Relaxed structures from a DFT study of Mn on Bi's site in Bi2Te3 (R-3m)

They can include metastable forms and reference structures, such as a clean host or a free molecule. Learned potentials proposed many of the starting structures, and made any amorphous part.

A periodic cell (Bi19MnTe30, atomic moments summing to 3.9 μB), relaxed in r2SCAN+rVV10 with forces of up to 0.16 eV/Å left:
50
Lattice="-10.9873 3.8061 0 -2.1975 6.3435 -10.4599 -2.1975 -8.8809 -10.4599" pbc="T T T"
Bi -13.174 0.014 -18.835
Bi -8.773 0.021 -18.838
Te -10.982 -1.28 -17.106
Te -6.579 -1.284 -17.108
Te -13.199 2.538 -17.12
Te -8.744 -2.483 -14.266
Te -4.342 -2.474 -14.269
Te -6.556 1.345 -14.261
Te -13.147 -2.504 -14.241
Te -10.918 1.32 -14.238
Te -13.169 5.144 -14.232
Bi -8.79 0.052 -12.566
Bi -10.954 -3.786 -12.491
Bi -6.563 -3.781 -12.53
Bi -13.14 0.014 -12.519
Bi -4.371 0.038 -12.503
Bi -6.602 3.854 -12.495
Bi -13.162 7.645 -12.464
Bi -11.001 3.862 -12.435
Te -8.763 -5.064 -10.456
Te -10.952 -1.254 -10.477
Te -13.173 2.573 -10.472
Te -13.176 -5.045 -10.445
Te -4.392 2.55 -10.44
Te -8.758 2.555 -10.443
Te -10.956 6.366 -10.438
Te -6.57 6.357 -10.445
Te -4.386 -4.84 -10.328
Te -6.361 -1.397 -10.294
Mn -4.52 -2.608 -8.566
Bi -2.205 -6.318 -8.438
Bi -8.748 -2.56 -8.388
Bi -6.597 1.213 -8.384
Bi -2.204 1.222 -8.429
Bi -11.021 1.29 -8.444
Bi -8.755 5.068 -8.369
Bi -4.383 5.055 -8.369
Te -2.514 -3.63 -6.971
Te -4.399 -0.356 -6.904
Te -6.481 -3.782 -6.786
Te -8.838 -0.037 -6.655
Te -2.201 3.749 -6.65
Te -10.992 3.773 -6.66
Te -6.581 3.744 -6.622
Te -6.559 -1.205 -3.797
Te -2.159 -1.212 -3.781
Te -8.758 2.579 -3.778
Te -4.345 2.564 -3.822
Bi -6.56 1.285 -2.051
Bi -2.179 1.268 -2.066

A periodic cell (Bi19MnTe30, charge -1, atomic moments summing to 4.6 μB), relaxed in r2SCAN+rVV10 with forces of up to 0.19 eV/Å left:
50
Lattice="-10.9873 3.8061 0 -2.1975 6.3435 -10.4599 -2.1975 -8.8809 -10.4599" pbc="T T T"
Bi -13.206 0.008 -18.852
Bi -8.78 0.053 -18.869
Te -11.009 -1.266 -17.123
Te -6.624 -1.276 -17.113
Te -13.198 2.538 -17.133
Te -8.782 -2.463 -14.258
Te -4.388 -2.456 -14.271
Te -6.585 1.35 -14.261
Te -13.187 -2.477 -14.249
Te -10.985 1.336 -14.233
Te -13.181 5.144 -14.228
Te -8.822 5.111 -14.224
Bi -10.992 -3.767 -12.505
Bi -6.592 -3.757 -12.509
Bi -13.175 0.043 -12.523
Bi -8.764 0.032 -12.483
Bi -4.418 0.042 -12.504
Bi -6.633 3.853 -12.485
Bi -13.206 7.655 -12.488
Bi -11.05 3.818 -12.441
Te -2.218 -8.85 -10.457
Te -8.802 -5.051 -10.468
Te -6.569 -1.266 -10.472
Te -11.001 -1.235 -10.474
Te -2.303 -1.278 -10.383
Te -8.806 2.564 -10.442
Te -4.411 2.558 -10.443
Te -11.006 6.369 -10.437
Te -6.613 6.362 -10.449
Te -4.421 -4.852 -10.339
Bi -2.209 -6.308 -8.399
Mn -4.343 -2.654 -8.371
Bi -8.75 -2.537 -8.421
Bi -6.6 1.216 -8.393
Bi -2.257 1.217 -8.386
Bi -11.048 1.267 -8.396
Bi -8.806 5.075 -8.379
Bi -4.412 5.074 -8.386
Te -6.497 -3.756 -6.806
Te -2.318 -3.772 -6.755
Te -4.438 -0.248 -6.826
Te -8.829 -0.038 -6.655
Te -2.237 3.78 -6.651
Te -11.03 3.779 -6.636
Te -6.614 3.764 -6.642
Te -2.211 -1.171 -3.77
Te -8.789 2.593 -3.79
Te -4.384 2.578 -3.808
Bi -6.607 1.29 -2.042
Bi -2.213 1.329 -2.034

A periodic cell (Bi37MnTe57, atomic moments summing to 3.9 μB), relaxed in r2SCAN+rVV10:
95
Lattice="-4.3949 10.1496 -10.4599 -15.3822 3.8061 0 -4.3949 12.687 10.4599" pbc="T T T"
Bi -17.596 12.678 -8.441
Bi -13.197 12.687 -8.441
Bi -8.807 12.688 -8.445
Te -4.4 7.596 -6.75
Te -15.381 11.411 -6.747
Te -10.986 11.413 -6.745
Te -6.595 11.417 -6.747
Te -17.584 15.222 -6.749
Te -13.189 15.223 -6.746
Te -8.779 15.231 -6.741
Te -13.175 17.783 -3.775
Te -10.982 6.357 -3.73
Te -6.588 6.363 -3.724
Te -17.587 10.163 -3.733
Te -13.174 10.16 -3.736
Te -8.783 10.163 -3.735
Te -4.398 10.175 -3.746
Te -15.368 13.971 -3.733
Te -10.961 13.969 -3.725
Te -6.59 13.978 -3.738
Te -17.583 17.778 -3.727
Te -8.776 17.789 -3.742
Bi -15.367 8.89 -2.052
Bi -17.56 12.71 -2.056
Bi -8.796 12.72 -2.068
Bi -13.178 20.305 -2.052
Bi -13.174 5.085 -2.04
Bi -8.78 5.09 -2.021
Bi -4.385 5.118 -2.008
Bi -10.97 8.892 -2.025
Bi -6.577 8.901 -2.041
Bi -13.167 12.684 -2.014
Bi -19.763 16.517 -2.039
Bi -15.401 16.493 -2.009
Bi -10.982 16.544 -2.037
Bi -6.587 16.515 -2.03
Bi -17.575 20.325 -2.036
Bi -8.781 20.324 -2.041
Te -15.386 3.822 -0.001
Te -10.988 3.813 -0.004
Te -6.593 3.825 -0.002
Te -2.2 3.833 -0.004
Te -13.186 7.616 -0.017
Te -8.784 7.621 -0.004
Te -15.384 11.419 -0.037
Te -10.968 11.42 -0.014
Te -17.628 15.207 -0.016
Te -13.177 15.227 -0.014
Te -8.791 15.21 -0.006
Te -19.785 19.038 -0.014
Te -15.39 19.044 -0.009
Te -10.985 19.034 -0.007
Te -21.983 22.84 -0.007
Te -17.585 22.839 -0.004
Te -13.193 22.839 0
Te -4.403 7.816 0.09
Te -6.397 11.299 0.14
Mn -4.47 10.12 1.786
Bi -11.003 6.346 2.015
Bi -15.398 6.356 2.024
Bi -17.629 10.183 1.99
Bi -13.198 10.155 2.004
Bi -11.011 13.936 2.024
Bi -6.597 13.906 2.017
Bi -15.435 13.968 1.978
Bi -17.611 17.726 1.997
Bi -13.205 17.749 2.017
Bi -8.8 17.736 2.017
Bi -19.797 21.551 2.024
Bi -15.407 21.553 2.027
Bi -11.005 21.564 2.019
Bi -6.605 6.386 2.063
Bi -8.764 10.12 2.063
Te -17.888 12.873 3.429
Te -19.78 16.161 3.462
Te -6.469 8.949 3.62
Te -15.406 8.921 3.693
Te -11.001 8.882 3.712
Te -13.227 12.684 3.703
Te -8.793 12.681 3.731
Te -15.396 16.478 3.705
Te -10.998 16.481 3.716
Te -6.587 16.461 3.72
Te -17.597 20.267 3.716
Te -13.19 20.284 3.716
Te -15.398 11.445 6.729
Te -10.989 11.448 6.732
Te -6.595 11.462 6.723
Te -17.583 15.238 6.723
Te -13.186 15.239 6.739
Te -19.786 19.02 6.713
Te -8.795 15.295 6.767
Bi -15.38 13.975 8.429
Bi -6.582 13.975 8.439
Bi -10.985 13.984 8.455

A periodic cell (Bi37MnTe57, charge -1, atomic moments summing to 4.6 μB), relaxed in r2SCAN+rVV10:
95
Lattice="-4.3949 10.1496 -10.4599 -15.3822 3.8061 0 -4.3949 12.687 10.4599" pbc="T T T"
Bi -17.593 12.682 -8.435
Bi -13.191 12.692 -8.435
Bi -8.8 12.696 -8.44
Te -13.17 15.229 -6.75
Te -4.397 7.601 -6.74
Te -15.378 11.416 -6.739
Te -10.983 11.421 -6.739
Te -6.594 11.419 -6.741
Te -17.578 15.224 -6.741
Te -8.786 15.235 -6.734
Te -10.986 6.36 -3.723
Te -6.582 6.36 -3.713
Te -17.583 10.163 -3.718
Te -13.18 10.167 -3.726
Te -8.78 10.169 -3.717
Te -4.389 10.169 -3.732
Te -15.38 13.975 -3.713
Te -10.947 13.953 -3.7
Te -6.593 13.971 -3.718
Te -17.577 17.774 -3.706
Te -13.197 17.762 -3.742
Te -8.784 17.779 -3.726
Bi -13.179 5.083 -2.031
Bi -8.774 5.089 -2.024
Bi -4.38 5.147 -1.972
Bi -15.367 8.888 -2.032
Bi -10.97 8.899 -2.024
Bi -6.567 8.905 -2.018
Bi -17.56 12.701 -2.025
Bi -13.153 12.703 -2.017
Bi -8.732 12.678 -1.977
Bi -19.767 16.508 -2.022
Bi -15.409 16.483 -1.974
Bi -10.983 16.501 -2.024
Bi -6.59 16.507 -2.02
Bi -17.571 20.32 -2.022
Bi -13.178 20.29 -2.033
Bi -8.793 20.314 -2.031
Te -0.001 0.007 0.005
Te -10.987 3.809 -0.001
Te -6.594 3.815 -0.003
Te -2.194 3.824 0.003
Te -13.183 7.615 -0.006
Te -8.785 7.618 -0.006
Te -15.379 11.419 -0.013
Te -10.979 11.419 -0.004
Te -17.655 15.183 0.039
Te -13.174 15.223 0.003
Te -8.791 15.224 0.004
Te -19.78 19.037 0
Te -15.383 19.046 0.006
Te -10.986 19.032 0.009
Te -21.979 22.841 0.003
Te -17.58 22.838 0.006
Te -13.189 22.837 0.007
Te -4.395 7.761 0.067
Te -6.491 11.357 0.053
Mn -4.429 10.12 1.915
Bi -10.989 6.342 2.024
Bi -15.395 6.355 2.026
Bi -6.581 6.392 2.04
Bi -13.19 10.146 2.024
Bi -8.748 10.135 2.042
Bi -17.605 10.209 2.035
Bi -15.448 13.929 2.038
Bi -11.001 13.935 2.031
Bi -6.572 13.899 2.042
Bi -17.637 17.713 2.04
Bi -13.217 17.74 2.022
Bi -8.799 17.735 2.03
Bi -19.793 21.553 2.033
Bi -15.407 21.553 2.035
Bi -11.006 21.557 2.023
Te -6.458 8.952 3.609
Te -17.748 12.782 3.569
Te -19.783 16.278 3.557
Te -15.389 8.898 3.715
Te -10.978 8.88 3.71
Te -13.196 12.673 3.721
Te -8.782 12.673 3.735
Te -15.398 16.473 3.726
Te -10.996 16.479 3.723
Te -6.587 16.464 3.727
Te -17.592 20.279 3.728
Te -13.189 20.282 3.724
Te -15.391 11.431 6.74
Te -10.981 11.435 6.74
Te -6.598 11.453 6.742
Te -17.584 15.233 6.736
Te -13.183 15.234 6.742
Te -19.781 19.031 6.731
Te -8.79 15.289 6.771
Bi -15.378 13.965 8.434
Bi -10.97 13.978 8.449
Bi -6.59 13.988 8.45

A periodic cell (Bi37MnTe57, charge +1, atomic moments summing to 3.2 μB), relaxed in r2SCAN+rVV10:
95
Lattice="-4.3949 10.1496 -10.4599 -15.3822 3.8061 0 -4.3949 12.687 10.4599" pbc="T T T"
Te -4.404 10.158 -10.452
Bi -17.599 12.676 -8.427
Bi -13.206 12.677 -8.435
Bi -8.805 12.673 -8.428
Te -13.169 15.224 -6.754
Te -4.401 7.602 -6.729
Te -15.382 11.404 -6.738
Te -10.991 11.405 -6.734
Te -6.596 11.408 -6.729
Te -17.58 15.218 -6.735
Te -8.786 15.211 -6.738
Te -13.168 17.767 -3.765
Te -10.984 6.351 -3.725
Te -6.59 6.354 -3.721
Te -17.578 10.148 -3.736
Te -13.169 10.153 -3.719
Te -8.785 10.158 -3.721
Te -4.393 10.16 -3.742
Te -15.361 13.959 -3.722
Te -10.959 13.957 -3.699
Te -6.593 13.972 -3.728
Te -17.578 17.772 -3.721
Te -8.79 17.77 -3.712
Bi -17.555 12.68 -2.067
Bi -19.774 16.513 -2.052
Bi -13.175 5.077 -2.035
Bi -8.783 5.084 -2.018
Bi -4.382 5.079 -2.034
Bi -15.357 8.88 -2.034
Bi -10.968 8.875 -2.014
Bi -6.579 8.89 -2.041
Bi -13.174 12.672 -1.996
Bi -8.792 12.706 -2.048
Bi -15.367 16.506 -2.038
Bi -10.957 16.52 -1.991
Bi -6.576 16.512 -2.008
Bi -17.581 20.32 -2.021
Bi -13.17 20.322 -2.015
Bi -8.775 20.315 -2.023
Te -10.988 3.81 0.003
Te -6.585 3.827 0.006
Te -2.202 3.821 0.003
Te -13.187 7.609 -0.006
Te -8.778 7.614 0.003
Te -15.384 11.408 -0.022
Te -10.965 11.414 0.011
Te -13.197 15.214 0.013
Te -8.791 15.204 0.019
Te -19.782 19.025 -0.004
Te -15.405 19.029 0.005
Te -10.996 19.024 0.016
Te -21.988 22.833 0.007
Te -17.59 22.832 0.001
Te -13.2 22.828 0.005
Te -4.397 7.829 0.111
Te -6.401 11.297 0.132
Te -17.73 15.135 0.086
Mn -4.39 10.146 1.697
Bi -15.404 6.342 2.037
Bi -11.002 6.337 2.022
Bi -6.588 6.339 2.012
Bi -13.211 10.142 2.026
Bi -8.794 10.143 2.023
Bi -17.626 10.153 2.001
Bi -6.606 13.911 2.023
Bi -15.413 13.955 2.014
Bi -17.599 17.744 2.015
Bi -8.806 17.742 2.046
Bi -13.209 17.752 2.04
Bi -19.804 21.546 2.034
Bi -15.411 21.551 2.043
Bi -11.01 21.559 2.038
Bi -11.019 13.945 2.051
Te -17.907 12.861 3.419
Te -19.779 16.11 3.426
Te -6.291 9.044 3.472
Te -15.412 8.905 3.714
Te -10.986 8.88 3.716
Te -13.225 12.67 3.735
Te -8.795 12.675 3.734
Te -15.403 16.473 3.722
Te -11.007 16.489 3.742
Te -6.586 16.455 3.735
Te -17.603 20.268 3.737
Te -13.198 20.285 3.735
Te -15.407 11.441 6.741
Te -10.988 11.438 6.742
Te -6.603 11.443 6.742
Te -17.595 15.224 6.729
Te -13.193 15.235 6.744
Te -19.786 19.011 6.718
Te -8.803 15.271 6.766
Bi -15.382 13.973 8.439
Bi -6.571 13.967 8.45
Bi -11 13.958 8.454

A periodic cell (Bi37MnTe57, atomic moments summing to 3.9 μB), relaxed in r2SCAN+rVV10:
95
Lattice="-4.3949 10.1496 -10.4599 -15.3822 3.8061 0 -4.3949 12.687 10.4599" pbc="T T T"
Bi -17.587 12.686 -8.42
Bi -13.189 12.698 -8.422
Bi -8.802 12.696 -8.43
Te -4.402 7.609 -6.711
Te -15.385 11.419 -6.707
Te -10.991 11.42 -6.71
Te -6.6 11.43 -6.71
Te -17.587 15.235 -6.709
Te -13.185 15.241 -6.698
Te -8.786 15.246 -6.707
Te -10.98 6.346 -3.767
Te -6.587 6.357 -3.753
Te -13.175 10.15 -3.775
Te -17.582 10.157 -3.771
Te -8.784 10.155 -3.763
Te -4.397 10.159 -3.783
Te -15.366 13.959 -3.769
Te -10.955 13.952 -3.757
Te -6.587 13.966 -3.768
Te -17.579 17.768 -3.772
Te -13.176 17.77 -3.771
Te -8.789 17.78 -3.773
Bi -13.179 5.08 -2.054
Bi -15.375 8.879 -2.072
Bi -6.585 8.896 -2.05
Bi -17.567 12.709 -2.068
Bi -8.798 12.71 -2.072
Bi -19.763 16.506 -2.057
Bi -6.599 16.512 -2.05
Bi -17.586 20.319 -2.063
Bi -13.188 20.303 -2.066
Bi -8.787 20.316 -2.055
Bi -8.789 5.084 -2.034
Bi -4.389 5.097 -2.037
Bi -10.982 8.884 -2.039
Bi -13.175 12.676 -2.026
Bi -15.404 16.485 -2.031
Bi -10.987 16.53 -2.047
Te -15.386 3.82 0
Te -10.987 3.814 0
Te -6.591 3.826 -0.005
Te -2.201 3.831 -0.004
Te -13.188 7.618 -0.012
Te -8.788 7.621 -0.006
Te -15.381 11.416 -0.037
Te -10.973 11.421 -0.013
Te -17.626 15.205 -0.022
Te -13.183 15.229 -0.015
Te -8.792 15.212 -0.002
Te -19.784 19.04 -0.02
Te -15.392 19.04 -0.02
Te -10.988 19.034 -0.007
Te -21.981 22.842 -0.006
Te -17.586 22.841 -0.007
Te -13.194 22.842 0.004
Te -4.396 7.818 0.1
Te -6.401 11.312 0.137
Mn -4.462 10.127 1.803
Bi -15.393 6.364 2.042
Bi -10.995 6.355 2.038
Bi -17.618 10.186 2.014
Bi -13.191 10.161 2.031
Bi -11.005 13.944 2.039
Bi -6.591 13.918 2.022
Bi -15.432 13.978 1.988
Bi -17.601 17.725 1.997
Bi -8.793 17.747 2.033
Bi -13.196 17.761 2.031
Bi -19.79 21.555 2.039
Bi -15.401 21.557 2.038
Bi -10.996 21.574 2.038
Bi -6.597 6.401 2.076
Bi -8.755 10.128 2.079
Te -17.872 12.87 3.467
Te -19.776 16.182 3.486
Te -6.462 8.968 3.624
Te -15.402 8.921 3.745
Te -13.235 12.699 3.738
Te -15.399 16.49 3.734
Te -10.999 16.494 3.748
Te -17.602 20.266 3.745
Te -10.995 8.89 3.76
Te -8.793 12.694 3.761
Te -6.589 16.471 3.752
Te -13.195 20.299 3.752
Te -15.408 11.442 6.675
Te -10.988 11.441 6.69
Te -6.591 11.439 6.689
Te -17.581 15.231 6.687
Te -13.183 15.233 6.701
Te -8.792 15.271 6.728
Te -19.781 19.002 6.679
Bi -15.387 13.969 8.409
Bi -10.996 13.977 8.443
Bi -6.585 13.959 8.426

A periodic cell (Bi37MnTe57, charge -1, atomic moments summing to 4.6 μB), relaxed in r2SCAN+rVV10:
95
Lattice="-4.3949 10.1496 -10.4599 -15.3822 3.8061 0 -4.3949 12.687 10.4599" pbc="T T T"
Bi -17.585 12.689 -8.418
Bi -13.185 12.703 -8.413
Bi -8.793 12.701 -8.424
Te -4.399 7.61 -6.704
Te -15.384 11.425 -6.698
Te -10.987 11.426 -6.705
Te -6.597 11.428 -6.704
Te -17.581 15.234 -6.703
Te -13.173 15.246 -6.699
Te -8.787 15.247 -6.697
Te -10.981 6.346 -3.76
Te -17.579 10.159 -3.752
Te -13.178 10.155 -3.764
Te -4.388 10.158 -3.762
Te -8.794 17.769 -3.765
Te -6.581 6.352 -3.746
Te -8.777 10.158 -3.749
Te -10.95 13.945 -3.737
Te -15.376 13.965 -3.748
Te -6.586 13.958 -3.75
Te -17.574 17.763 -3.747
Te -13.198 17.751 -3.739
Bi -13.185 5.076 -2.048
Bi -8.781 5.082 -2.037
Bi -4.386 5.134 -1.993
Bi -15.374 8.879 -2.047
Bi -10.978 8.89 -2.04
Bi -6.576 8.897 -2.028
Bi -17.566 12.7 -2.034
Bi -13.161 12.691 -2.032
Bi -8.742 12.673 -1.994
Bi -19.768 16.499 -2.032
Bi -15.41 16.478 -1.997
Bi -10.988 16.488 -2.034
Bi -6.602 16.505 -2.043
Bi -17.581 20.313 -2.042
Bi -13.19 20.287 -2.044
Bi -8.8 20.305 -2.049
Te -15.383 3.811 0.005
Te -10.987 3.809 0.002
Te -6.593 3.815 -0.001
Te -2.195 3.816 0
Te -13.183 7.615 -0.003
Te -8.789 7.616 -0.006
Te -15.377 11.418 -0.01
Te -10.982 11.42 -0.005
Te -17.659 15.18 0.041
Te -13.18 15.225 -0.001
Te -8.79 15.225 0.003
Te -19.782 19.04 -0.002
Te -15.385 19.038 0
Te -10.987 19.032 0.008
Te -21.978 22.841 0.002
Te -17.581 22.842 0.006
Te -13.188 22.842 0.009
Te -4.393 7.751 0.065
Te -6.494 11.366 0.054
Mn -4.417 10.137 1.927
Bi -15.389 6.361 2.044
Bi -10.98 6.351 2.046
Bi -13.181 10.151 2.046
Bi -15.442 13.941 2.047
Bi -10.994 13.944 2.044
Bi -17.627 17.717 2.044
Bi -8.792 17.744 2.043
Bi -13.207 17.751 2.037
Bi -19.786 21.561 2.047
Bi -15.401 21.557 2.045
Bi -10.997 21.564 2.039
Bi -6.572 6.403 2.057
Bi -8.738 10.141 2.058
Bi -17.598 10.21 2.05
Bi -6.565 13.91 2.053
Te -6.45 8.971 3.613
Te -17.74 12.786 3.6
Te -19.779 16.303 3.592
Te -15.391 8.905 3.757
Te -10.975 8.888 3.758
Te -13.201 12.688 3.756
Te -8.784 12.683 3.767
Te -15.401 16.485 3.759
Te -10.996 16.489 3.758
Te -6.591 16.476 3.76
Te -17.596 20.283 3.759
Te -13.192 20.297 3.76
Te -15.39 11.426 6.695
Te -10.983 11.428 6.705
Te -6.595 11.424 6.701
Te -17.583 15.223 6.695
Te -13.18 15.224 6.706
Te -8.789 15.27 6.737
Te -19.777 19.02 6.696
Bi -15.387 13.959 8.415
Bi -10.98 13.975 8.437
Bi -6.595 13.97 8.429

A periodic cell (Bi19MnTe30, charge +1, net moment 3 μB), relaxed in HSE06:
50
Lattice="-10.9873 3.8061 0 -2.1975 6.3435 -10.4599 -2.1975 -8.8809 -10.4599" pbc="T T T"
Te -4.402 -2.535 -20.916
Bi -8.757 -0.024 -18.894
Bi -13.175 -0.001 -18.834
Te -13.198 2.512 -17.165
Te -10.972 -1.286 -17.142
Te -6.597 -1.308 -17.147
Te -8.769 -2.508 -14.256
Te -4.36 -2.496 -14.272
Te -13.171 -2.519 -14.241
Te -10.938 1.284 -14.205
Te -6.577 1.311 -14.237
Te -13.162 5.116 -14.214
Te -8.822 5.091 -14.177
Bi -8.815 0.014 -12.557
Bi -10.982 -3.807 -12.495
Bi -6.575 -3.789 -12.547
Bi -13.183 -0.025 -12.547
Bi -4.389 0.012 -12.515
Bi -6.597 3.8 -12.475
Bi -10.985 3.86 -12.485
Bi -13.183 7.619 -12.486
Te -8.78 -5.081 -10.477
Te -10.978 -1.273 -10.474
Te -4.399 -4.991 -10.439
Te -6.43 -1.379 -10.367
Te -8.781 2.531 -10.432
Te -4.41 2.515 -10.447
Te -11.008 6.326 -10.445
Te -6.598 6.334 -10.442
Te -2.342 -1.334 -10.337
Mn -4.402 -2.561 -8.73
Bi -2.212 -6.357 -8.458
Bi -8.747 -2.542 -8.412
Bi -6.61 1.226 -8.387
Bi -2.208 1.223 -8.389
Bi -11.036 1.269 -8.432
Bi -8.784 5.048 -8.376
Bi -4.385 5.041 -8.372
Te -6.34 -3.707 -6.959
Te -2.482 -3.691 -6.954
Te -4.428 -0.299 -6.844
Te -8.847 -0.061 -6.677
Te -6.605 3.737 -6.657
Te -11.015 3.75 -6.665
Te -2.207 3.756 -6.664
Te -2.195 -1.248 -3.78
Te -4.385 2.539 -3.802
Te -8.774 2.561 -3.759
Bi -2.197 1.249 -2.07
Bi -6.591 1.308 -2.008

A periodic cell (Bi19MnTe30, net moment 4 μB), relaxed in HSE06:
50
Lattice="-10.9873 3.8061 0 -2.1975 6.3435 -10.4599 -2.1975 -8.8809 -10.4599" pbc="T T T"
Bi -13.184 0 -18.844
Bi -8.79 0.025 -18.829
Te -13.217 2.515 -17.157
Te -11 -1.299 -17.138
Te -6.596 -1.295 -17.135
Te -13.162 -2.504 -14.215
Te -8.757 -2.496 -14.241
Te -4.354 -2.486 -14.239
Te -10.948 1.291 -14.197
Te -6.574 1.328 -14.234
Te -13.172 5.127 -14.193
Te -8.783 5.125 -14.212
Bi -8.806 0.038 -12.564
Bi -10.973 -3.792 -12.487
Bi -6.573 -3.785 -12.526
Bi -13.16 -0.001 -12.494
Bi -4.387 0.026 -12.496
Bi -6.612 3.842 -12.479
Bi -13.18 7.637 -12.47
Bi -11 3.852 -12.442
Te -2.202 -8.864 -10.451
Te -8.782 -5.071 -10.458
Te -10.971 -1.267 -10.475
Te -2.212 -1.25 -10.455
Te -8.776 2.545 -10.45
Te -6.589 6.344 -10.456
Te -4.4 -4.911 -10.365
Te -4.406 2.537 -10.443
Te -10.981 6.348 -10.449
Te -6.41 -1.38 -10.322
Mn -4.475 -2.583 -8.628
Bi -2.216 -6.334 -8.448
Bi -8.752 -2.573 -8.375
Bi -6.607 1.212 -8.39
Bi -2.224 1.214 -8.421
Bi -11.031 1.276 -8.448
Bi -8.776 5.056 -8.389
Bi -4.399 5.052 -8.379
Te -2.47 -3.672 -6.969
Te -4.42 -0.304 -6.884
Te -6.508 -3.799 -6.803
Te -8.841 -0.05 -6.678
Te -6.604 3.745 -6.659
Te -2.218 3.747 -6.681
Te -11.011 3.763 -6.689
Te -2.175 -1.217 -3.757
Te -8.773 2.574 -3.755
Te -4.364 2.57 -3.789
Bi -2.193 1.263 -2.066
Bi -6.581 1.29 -2.034

A periodic cell (Bi19MnTe30, charge -1, net moment 5 μB), relaxed in HSE06:
50
Lattice="-10.9873 3.8061 0 -2.1975 6.3435 -10.4599 -2.1975 -8.8809 -10.4599" pbc="T T T"
Bi -13.189 -0.011 -18.861
Bi -8.764 0.029 -18.879
Te -10.989 -1.293 -17.169
Te -6.602 -1.289 -17.152
Te -13.196 2.512 -17.179
Te -13.167 -2.496 -14.223
Te -8.756 -2.49 -14.218
Te -4.363 -2.485 -14.242
Te -10.958 1.295 -14.174
Te -6.572 1.323 -14.231
Te -13.164 5.119 -14.191
Te -8.804 5.107 -14.195
Bi -10.978 -3.79 -12.503
Bi -6.565 -3.78 -12.501
Bi -13.165 0.009 -12.505
Bi -8.76 0.021 -12.502
Bi -4.395 0.018 -12.504
Bi -6.617 3.838 -12.491
Bi -13.195 7.643 -12.489
Bi -11.018 3.819 -12.442
Te -8.786 -5.07 -10.472
Te -10.982 -1.262 -10.483
Te -4.403 2.537 -10.452
Te -8.788 2.55 -10.458
Te -6.595 6.337 -10.462
Te -10.987 6.35 -10.457
Te -4.4 -4.941 -10.395
Te -6.5 -1.321 -10.42
Te -2.252 -1.273 -10.421
Mn -4.432 -2.582 -8.515
Bi -2.2 -6.311 -8.418
Bi -8.737 -2.56 -8.418
Bi -11.046 1.247 -8.413
Bi -6.587 1.202 -8.392
Bi -2.247 1.202 -8.402
Bi -8.797 5.051 -8.403
Bi -4.393 5.058 -8.397
Te -6.491 -3.788 -6.853
Te -2.338 -3.775 -6.855
Te -4.422 -0.206 -6.834
Te -8.822 -0.057 -6.692
Te -11.022 3.753 -6.684
Te -6.609 3.752 -6.687
Te -2.218 3.76 -6.689
Te -8.774 2.574 -3.767
Te -4.368 2.58 -3.769
Te -2.187 -1.2 -3.746
Bi -6.593 1.28 -2.043
Bi -2.196 1.306 -2.041
Te -0.004 0 -0.01

A periodic cell (Bi19MnTe30, charge +4), relaxed in HSE06 with forces of up to 0.25 eV/Å left:
50
Lattice="-10.9873 3.8061 0 -2.1975 6.3435 -10.4599 -2.1975 -8.8809 -10.4599" pbc="T T T"
Te -4.391 -2.521 -20.892
Bi -8.706 -0.057 -18.939
Bi -13.146 0.017 -18.806
Te -10.924 -1.229 -17.124
Te -6.567 -1.245 -17.139
Te -13.18 2.542 -17.148
Te -13.177 -2.529 -14.269
Te -8.761 -2.522 -14.261
Te -4.369 -2.481 -14.277
Te -10.932 1.254 -14.207
Te -6.586 1.305 -14.219
Te -13.201 5.095 -14.216
Te -8.861 5.064 -14.162
Bi -6.575 -3.811 -12.573
Bi -13.204 0 -12.58
Bi -10.987 -3.829 -12.514
Bi -8.818 -0.029 -12.548
Bi -4.424 0.016 -12.481
Bi -6.641 3.762 -12.482
Bi -11.008 3.875 -12.466
Bi -13.215 7.605 -12.527
Te -8.776 -5.031 -10.462
Te -10.969 -1.259 -10.472
Te -4.417 2.535 -10.409
Te -8.791 2.572 -10.431
Te -11.041 6.348 -10.449
Te -6.603 6.37 -10.41
Te -4.359 -4.747 -10.251
Te -6.314 -1.406 -10.236
Te -2.464 -1.379 -10.207
Mn -4.361 -2.538 -8.636
Bi -2.21 -6.394 -8.484
Bi -8.729 -2.5 -8.397
Bi -6.592 1.186 -8.372
Bi -11.005 1.253 -8.44
Bi -8.763 5.033 -8.353
Bi -2.228 1.221 -8.346
Bi -4.373 5.036 -8.33
Te -6.188 -3.567 -7.083
Te -2.527 -3.598 -7.06
Te -4.442 -0.419 -6.927
Te -8.856 -0.022 -6.659
Te -11.019 3.772 -6.638
Te -6.589 3.778 -6.643
Te -2.187 3.775 -6.632
Te -2.25 -1.21 -3.8
Te -8.791 2.541 -3.762
Te -4.413 2.535 -3.805
Bi -2.242 1.265 -2.116
Bi -6.616 1.318 -1.976

A periodic cell (Bi19MnTe30, charge +4, net moment 2 μB), relaxed in HSE06:
50
Lattice="-10.9873 3.8061 0 -2.1975 6.3435 -10.4599 -2.1975 -8.8809 -10.4599" pbc="T T T"
Te -4.396 -2.533 -20.891
Bi -8.733 -0.058 -18.881
Bi -13.137 0.005 -18.8
Te -10.945 -1.25 -17.087
Te -6.564 -1.284 -17.121
Te -13.164 2.518 -17.14
Te -13.186 -2.54 -14.255
Te -8.774 -2.518 -14.261
Te -4.371 -2.501 -14.291
Te -10.951 1.258 -14.23
Te -6.596 1.335 -14.24
Te -13.19 5.114 -14.232
Te -8.826 5.066 -14.185
Bi -6.584 -3.814 -12.583
Bi -13.194 -0.01 -12.603
Bi -8.828 -0.015 -12.573
Bi -10.999 -3.821 -12.498
Bi -4.423 0.02 -12.54
Bi -6.626 3.786 -12.456
Bi -11.003 3.886 -12.487
Bi -13.224 7.607 -12.494
Te -8.77 -5.068 -10.473
Te -10.959 -1.265 -10.466
Te -6.433 -1.33 -10.355
Te -4.418 2.511 -10.429
Te -8.793 2.575 -10.415
Te -11.02 6.316 -10.448
Te -6.6 6.378 -10.407
Te -4.374 -4.911 -10.345
Te -2.34 -1.3 -10.341
Mn -4.373 -2.492 -8.749
Bi -2.195 -6.399 -8.473
Bi -8.741 -2.501 -8.399
Bi -6.598 1.221 -8.367
Bi -2.206 1.242 -8.352
Bi -11.027 1.274 -8.425
Bi -8.766 5.029 -8.325
Bi -4.368 5.033 -8.324
Te -2.493 -3.652 -6.976
Te -6.254 -3.595 -6.994
Te -4.435 -0.306 -6.828
Te -8.853 -0.027 -6.649
Te -11.015 3.772 -6.63
Te -6.588 3.762 -6.616
Te -2.172 3.776 -6.623
Te -2.233 -1.212 -3.755
Te -4.409 2.53 -3.803
Te -8.8 2.548 -3.749
Bi -2.233 1.281 -2.064
Bi -6.611 1.311 -1.989
